DFT results

In the lab, CdSnO3 (Pnma) shows an optical gap of 3.0 eV (at an unstated temperature). Calculations on CdSnO3 (R32) with r2SCAN+rVV10 yield a calculated band gap of 1.05 eV. With PBE+D3, we obtain for LaCeSb2Te2 (#99) a magnetic moment of 0.10 μB/atom. Calculations on Si2P2O (Cmc21) (-2% biaxial strain in the (001) plane) with DFT-PBE yield an electron effective mass of 0.44 m_e. With DFT-PBE, we obtain for zirconium germanate (ZrGeO4) (#115) a formation energy of -2.29 eV/atom. Calculations on Bi2O2Se (I4/mmm) (+1.5% uniaxial strain along [001], other dimensions held) with DFT-PBE yield a calculated band gap of 0.40 eV. In experiments on unstrained SiC (27-layer polytype, R3m), the volume is 10.34 Å³/atom (diffraction). Calculations on 27R-silicon carbide (#160) (uniaxial strain ε = +3.6% along [1-100]) with DFT-PBEsol yield a volume of 10.6 Å³/atom. Calculations on Ti2PbSrO6 (#123) (under biaxial strain of -3% in the (001) plane) with DFT-HSE06 yield a calculated smallest direct gap of 3.115 eV. With DFT-PBEsol, we obtain for CuSrH3 (Pm-3m) a Poisson's ratio (Hill average) of 0.244, a longitudinal speed of sound in a polycrystal of 5.249 km/s, a transverse speed of sound in a polycrystal of 3.056 km/s and an elastic Debye temperature of 465.1 K. Calculations on AlGaY2N4 (#156) (pressure: 3 GPa) with WC yield a calculated smallest direct gap of 1.698 eV. Calculations on PtNa2H6 (#225) with vdW-DF yield a Poisson's ratio (Hill average) of 0.222, a longitudinal speed of sound in a polycrystal of 3.410 km/s, a transverse speed of sound in a polycrystal of 2.038 km/s and an elastic Debye temperature of 298.2 K. With PBE+D3, we obtain for Sn3Mg (#194) (remark: doubtful: the k-mesh, or the interpolation on it, may be too coarse) a density of states within about 0.2 eV of the Fermi level of 0.551 states/eV per atom. Calculations on Ba2ZrPbO6 (P4/mmm) (+1.2% biaxial strain in the (001) plane) with SevenNet-l3i5 (machine-learned potential) yield a volume of 16.2 Å³/atom. Calculations on Ge3Sn3Si2 (#8) with revPBE yield a density of states at the Fermi level of 0.034 states/eV per atom. With DFT-r2SCAN, we obtain for SbNbTe4 (#187) a density of states within about 0.2 eV of the Fermi level of 0.831 states/eV per atom. With DFT-PBEsol, we obtain for InLiRb2Cl6 (#123) a shear modulus (Hill average) of 11.43 GPa, a Young's modulus (Hill average) of 29.14 GPa, an elastic constant C11 of 59.73 GPa, an elastic constant C12 of 13.44 GPa and an elastic constant C13 of 10.08 GPa. Calculations on MgCo3O4 (Amm2) with MACE-MPA-0 (machine-learned potential) (remark: not the ground state) yield a bulk modulus of 117 GPa. With optB88-vdW, we obtain for ZnMgO2 (#156) (under biaxial strain of +0.5% in the (0001) plane) a lowest optical phonon at the zone centre (negative if imaginary) of 144.4 cm⁻¹. With DFT-PBEsol, we obtain for Ga4TeSeS2 (#40) a volume of 22.3 Å³/atom. Calculations on SnGeSSe3 (#156) with PBE+D3(BJ) yield a formation energy of -0.30 eV/atom. With HSE06@PBE, we obtain for ZnGeO2 (Cmc21) (at 4.5 GPa) a calculated smallest direct gap of 3.166 eV. With MACE-MPA-0 (machine-learned potential), we obtain for CSi2 (#164) (uniaxial strain ε = +1.5% along [11-20]) a volume of 12.8 Å³/atom. With DFT-r2SCAN, we obtain for VNb4Ta3N8 (#8) a lattice constant a of 16.23 Å, a lattice constant b of 2.927 Å, a lattice constant c of 7.626 Å, a density of 10.58 g/cm³, a mean distance to the nearest neighbour of 2.187 Å and a β of the conventional cell of 111.0 °. With DFT-PBEsol, we obtain for HfSiC2 (#156) (lattice parameters set to TiSiC2 values) a mean distance to the nearest neighbour of 1.876 Å and a mean distance from the Hf site to its 4 nearest neighbours of 2.036 Å. With EAM (force field), we obtain for AuPt (#227) an energy relative to the R-3m order of 5.915 meV/atom. Calculations on a 2D sheet of MoV2O8 (+1% uniaxial strain along the shortest lattice vector, other dimensions fixed) with DFT-r2SCAN yield a hole mass (harmonic mean over directions) of 5.475 m_e, an energy relative to the unstrained cell of 0.831 meV/atom and a uniaxial stress, positive in tension of 0.880 N/m. Calculations on SnTiPb2O6 (#25) (under biaxial strain of -1.5% in the (001) plane) with DFT-PBEsol yield a hole mass (harmonic mean over directions) of 0.533 m_e, an energy relative to the unstrained cell of 4.113 meV/atom and a mean in-plane stress, positive in tension of -3.042 GPa. Calculations on HgMnSeTe (#156) with MS2 (remark: not the ground state) yield a magnetic moment of 1.24 μB/atom. With PBE+D3(BJ), we obtain for barium disilicide (BaSi2) (#139) (remark: doubtful: it includes the strain energy of another functional's geometry) an energy relative to the Pnma structure of 261.5 meV/atom. With DFT-PBEsol, we obtain for FeMnCaP2 (#119) (under biaxial strain of -2% in the (001) plane) a strain normal to the (001) plane of 2.274 %. With DFT (LDA), we obtain for Pb2SnSi3Ge6 (#157) a lowest optical phonon at the zone centre (negative if imaginary) of 46.13 cm⁻¹. With DFT-PBEsol, we obtain for WGeSi (#107) (under biaxial strain of +1.5% in the (001) plane) a lattice constant a of 3.306 Å, a lattice constant c of 7.964 Å, a density of 10.86 g/cm³, a mean distance to the nearest neighbour of 2.622 Å, a shortest distance from Ge to its first shell of neighbours of 2.610 Å and a longest distance from Ge to its first shell of neighbours of 2.711 Å. With DFT-PBEsol, we obtain for Sr2HfSnO6 (C2/m) (at 12 GPa) a lowest optical phonon at the zone centre (negative if imaginary) of 82.62 cm⁻¹, a mean electronic relative permittivity of 4.219 and a long-wavelength refractive index (mean over directions) of 2.054.